## C$_6$H$_4$ClNO in P2$_1$, no. 4
rVV10 results
computed E$_{gap}$: 0.51 eV

## Rb$_2$LaBiS$_4$ in P2/m, no. 10, under 2 GPa pressure
sX-LDA results
computed E$_{gap}$: 2.34 eV

## Nb4PbC2 in R-3m, on the lattice of Nb4GaC2
HSEsol results
computed E$_{gap}$: 0.00 eV

## WHf$_2$S$_4$Se$_2$ in P3m1, no. 156
DFT (LDA) results
computed E$_{gap}$: 0.00 eV

## Ir$_2$NiCu$_2$Al$_5$ in Cm, no. 8, +3% equibiaxial strain in (010)
HSE12s results
computed E$_{gap}$: 0.00 eV

## cubic LaGaO$_3$
WC results
computed E$_{gap}$: 3.12 eV
measured: LaGaO3 (orthorhombic perovskite, Pnma): band gap 4.4 eV

## FeSi-type RuSi in P2$_1$3, no. 198, uniaxial [110] strain of +2.4%, laterally clamped
N12-SX results
computed E$_{gap}$: 0.83 eV
measured: unstrained RuSi (P213): band gap 0.26 eV (electrical transport)

## AlTeS in P2$_1$/c, no. 14, +1.5% [010]/[001] shear strain
DFT-r2SCAN results
computed E$_{gap}$: 0.00 eV